Computed values

formula & space group & system & method & result & observed \\
\hline
Ni₇Ge & Fm3̄m & +2.4% biaxial strain parallel to (001) & r²SCAN+rVV10 & density of states within about 0.2 eV of the Fermi level 0.897 states/eV per atom; spin polarisation near the Fermi level -61.26 %; largest spin moment on one atom 0.848 μB; energy relative to the unstrained cell 9.696 meV/atom; mean in-plane stress, positive in tension 5.678 GPa & - \\
CaCdGe & P4/nmm & constrained to the CaMgGe lattice & TPSS & density of states within about 0.2 eV of the Fermi level 0.207 states/eV per atom & - \\
TiPt₂Ge₃ & Pm & constrained to the HfPt₂Ge₃ lattice & MS-PBEl & density of states within about 0.2 eV of the Fermi level 0.656 states/eV per atom & - \\
La₃Zr₂N₄ & P3̄m1 & - & LDA (VWN)+SOC & density of states within about 0.2 eV of the Fermi level 0.438 states/eV per atom & - \\
MnAu2 & Immm & on the lattice of MnPt2 & GGA-PBEsol & density of states within about 0.2 eV of the Fermi level 0.475 states/eV per atom; mean Fermi velocity 5.811 10⁵ m/s; spin polarisation near the Fermi level -37.96 %; largest spin moment on one atom 3.588 μB & unstrained MnAu2 (CaC2 type, I4/mmm): ordered moment 3 μB (for Mn) \\
YZrIr₂Al & I4̄m2 & uniaxial strain ε = +2.4% along [001] & r²SCAN & density of states within about 0.2 eV of the Fermi level 0.662 states/eV per atom; uniaxial stress, positive in tension 3.162 GPa & - \\
RaNiBr₆ & R3̄m & constrained to the RaPdBr₆ lattice & SCAN & density of states within about 0.2 eV of the Fermi level 0.329 states/eV per atom & - \\
Hf₃Ru₂Ni & P4/mmm & constrained to the Hf₃Ru₂Ir lattice & optB88-vdW & density of states within about 0.2 eV of the Fermi level 0.748 states/eV per atom & - \\
LaSc₄ & I4/mmm & uniaxial strain ε = -1.2% along [001] & M11-L & density of states within about 0.2 eV of the Fermi level 1.706 states/eV per atom & - \\
Mo₃Cu₂Al₃ & P3m1 & constrained to the Ta₃Cu₂Al₃ lattice & revTPSS & density of states within about 0.2 eV of the Fermi level 0.690 states/eV per atom & - \\
Co₂FeSi & Fm3̄m & - & HSEsol & density of states within about 0.2 eV of the Fermi level 0.113 states/eV per atom; spin polarisation near the Fermi level 100 %; largest spin moment on one atom 3.293 μB & ordered moment 2.6 μB (L2_1 full Heusler, for Fe, 300 K, XMCD at L2) \\
MgAgO₂ & Cmmm & - & r²SCAN & density of states within about 0.2 eV of the Fermi level 0.250 states/eV per atom & - \\